## omega-phase Nb
PW91 results
volume: 19 Å³ per atom
expt.: Nb (Im-3m): volume = 18.56 Å³/atom (diffraction)

## In$_{3}$PAs$_{2}$ (I$\bar{4}$m2)
GGA-PBEsol results
volume: 27 Å³ per atom

## LiNb$_{2}$O$_{5}$ (Cmmm), +0.75% axial strain in the [010] direction
optB88-vdW results
volume: 12 Å³ per atom

## Cd$_{2}$SnGeO$_{6}$ (R3)
GGA-PBE results
volume: 13 Å³ per atom

## Sn$_{3}$C$_{2}$Ge (Cm)
GGA-PBEsol results
volume: 19 Å³ per atom

## Ba$_{2}$Cd$_{2}$BiAsF$_{2}$ (P4mm)
GGA-PBE results
volume: 26 Å³ per atom

## L10 NiPt (P4/mmm)
DFT-LDA results
volume: 13 Å³ per atom

## Hf$_{2}$ZrGeO$_{8}$ (C222)
MACE-MPA-0 (machine-learned potential) results
volume: 14 Å³ per atom

## SiO2 (P6222)
r²SCAN results
volume: 14 Å³ per atom
expt.: volume = 13.23 Å³/atom (diffraction)

## CoCr$_{2}$O$_{4}$ (F$\bar{4}$3m)
PET-OMat-S (machine-learned potential) results
volume: 11 Å³ per atom
expt.: CoCr2O4 (Fd-3m): volume = 10.34 Å³/atom (diffraction)

## La2ScInO6 (P21/c), -2.4% biaxial strain in the (001) plane
MACE-MPA-0 (machine-learned potential) results
volume: 14 Å³ per atom

## AsNbO$_{4}$ (Cmmm)
GGA-PBEsol results
volume: 12 Å³ per atom

## LiAuF$_{6}$ (R$\bar{3}$)
DFT-LDA results
volume: 11 Å³ per atom

## In$_{2}$GaAlO$_{6}$ (Cm), +4.5% equibiaxial strain in (001)
GGA-PBEsol results
volume: 12 Å³ per atom

## AuBi3 (P4/mmm), at 2 GPa
SevenNet-0 (machine-learned potential) results
volume: 31 Å³ per atom

## Y2PtZn (P4/mmm)
r²SCAN results
volume: 22 Å³ per atom

## cubic V$_{4}$GaS$_{8}$, +1.2% axial strain in the [001] direction
GGA-PBE results
volume: 18 Å³ per atom
expt.: unstrained V4GaS8 (F-43m): volume = 17.34 Å³/atom (diffraction)

## TiO$_{2}$(B) (C2/m), +3.6% axial strain in the [010] direction
SevenNet-0 (machine-learned potential) results
volume: 12 Å³ per atom
expt.: unstrained TiO2 (P42/mnm): volume = 10.40 Å³/atom (diffraction)

## In$_{6}$SbAs$_{5}$ (P3m1)
r²SCAN results
volume: 30 Å³ per atom

## RuCu2 (Fm-3m)
r²SCAN results
volume: 15 Å³ per atom

## Li$_{2}$MnV$_{3}$O$_{8}$ (R3m), P = 4 GPa
SevenNet-l3i5 (machine-learned potential) results
volume: 10 Å³ per atom

## PbHfO$_{3}$ (Pnma)
GGA-PBE results
volume: 14 Å³ per atom
expt.: PbHfO3 (Pbam): volume = 14.10 Å³/atom (100 K, diffraction)

## SnGeSi$_{2}$O$_{8}$ (C2), -1.2% equibiaxial strain in (100)
GGA-PBE results
volume: 16 Å³ per atom

## Li$_{3}$SbS$_{4}$ (I$\bar{4}$2m)
MACE-MPA-0 (machine-learned potential) results
volume: 22 Å³ per atom